vdW-DF-C09 predicts that NbAlCO (space group P3m1) (remark: doubtful: it includes the strain energy of another functional's geometry) has a formation energy of -0.99 eV/atom.
PBEsol predicts that β-cristobalite SiO$_{2}$ (space group I-42d) has a formation energy of -2.87 eV/atom. When SiO2 (amorphous, vitreous) is measured, the formation enthalpy is -903.49 kJ/mol (298 K).
optB88-vdW gives HfZr$_{2}$C$_{3}$ (space group I4/mmm) (remark: doubtful: it includes the strain energy of another functional's geometry) a formation energy of -1.07 eV/atom.
SCAN gives MgScGe (space group P6$_{3}$/mmc) (remark: doubtful: it includes the strain energy of another functional's geometry) a formation energy of -0.51 eV/atom.
PBEsol predicts that Al$_{2}$InP$_{2}$Sb (space group I-4m2) has a formation energy of -0.25 eV/atom.
PBEsol gives RuWSi (space group F-43m) a formation energy of -0.17 eV/atom.
PBEsol predicts that HgS (space group P3$_{1}$21) has a formation energy of -0.06 eV/atom. When HgS (P3121) is measured, the formation enthalpy is -13.9 kcal/mol, or -0.301 eV/atom (cinnabar, 298 K).
PBEsol predicts that MoSi3C4 (space group P3m1) has a formation energy of 0.01 eV/atom.
r²SCAN predicts that Al$_{3}$PAs$_{2}$ (space group P3m1) (remark: doubtful: it includes the strain energy of another functional's geometry) has a formation energy of -0.66 eV/atom.
PET-OMAD-S (machine-learned potential) gives MoTi2N3 (space group I4/mmm) a formation energy of -1.39 eV/atom.
revPBE gives infinite-layer CuCaO$_{2}$ a formation energy of -1.64 eV/atom.
SevenNet-l3i5 (machine-learned potential) gives rock salt LaSb (space group Fm-3m) a formation energy of -1.29 eV/atom. Measurements on it find a formation enthalpy of -261.1 kJ/mol (300 K, direct-reaction isoperibol calorimetry).
PET-MAD-S 1.6 (machine-learned potential) predicts that Zr2VCN2 (space group P3m1) has a formation energy of -1.45 eV/atom.
PET-OMat-S (machine-learned potential) gives blue gold (In$_{2}$Au) a formation energy of -0.26 eV/atom. Experimentally, In2Au (Fm-3m) has a formation enthalpy of -18 kcal/mol (298.15 K).
LDA gives Zr$_{2}$Li$_{5}$ (space group R-3m) a formation energy of 0.38 eV/atom.
PBEsol predicts that AgMo$_{3}$ (space group P4/mmm) has a formation energy of 0.39 eV/atom.
LDA predicts that Sc2InN3 (space group I4/mmm) has a formation energy of -1.74 eV/atom.
PBEsol predicts that VTa$_{2}$N$_{3}$ (space group P-62m) has a formation energy of -1.30 eV/atom.
LDA gives epsilon-HfH$_{2}$ (space group I4/mmm) (remark: doubtful: it includes the strain energy of another functional's geometry) a formation energy of -0.77 eV/atom. Experimentally, it has a formation enthalpy of -132.7 kJ/mol.
PBE predicts that AlTi$_{3}$C (space group Pm-3m) has a formation energy of -0.63 eV/atom.
PBEsol gives Sr$_{2}$PI (space group R-3m) a formation energy of -1.52 eV/atom.
TPSS predicts that Hf2ZrC2N (space group I4mm) (remark: doubtful: it includes the strain energy of another functional's geometry) has a formation energy of -1.38 eV/atom.
LDA predicts that Al$_{2}$CuRh (space group P4/mmm) has a formation energy of -0.65 eV/atom.
PBE+rVV10L gives InBPSb (space group R3m) a formation energy of 0.13 eV/atom.
PBEsol predicts that Ga$_{3}$N$_{2}$P (space group Imm2) has a formation energy of -0.39 eV/atom.
PBEsol predicts that TiZrMoN$_{3}$ (space group I4mm) has a formation energy of -1.38 eV/atom.
r²SCAN predicts that NbW$_{2}$C$_{3}$ (space group P-6m2) has a formation energy of -0.24 eV/atom.
LDA gives zinc blende HgTe a formation energy of -0.17 eV/atom. As measured, it has a formation enthalpy of -7.6 kcal/mol (298 K).
PET-OMAD-S (machine-learned potential) gives BaMg2SbAs (space group C2/m) a formation energy of -0.85 eV/atom.
LDA gives ordered In$_{0.25}$Ga$_{0.75}$P (space group P-4m2) a formation energy of -0.34 eV/atom.
PBEsol gives Sc2GaN3 (space group I4/mmm) a formation energy of -1.41 eV/atom.
PBE gives Al$_{2}$Mo$_{3}$Ti$_{3}$ (space group R32) (remark: doubtful: it includes the strain energy of another functional's geometry) a formation energy of -0.25 eV/atom.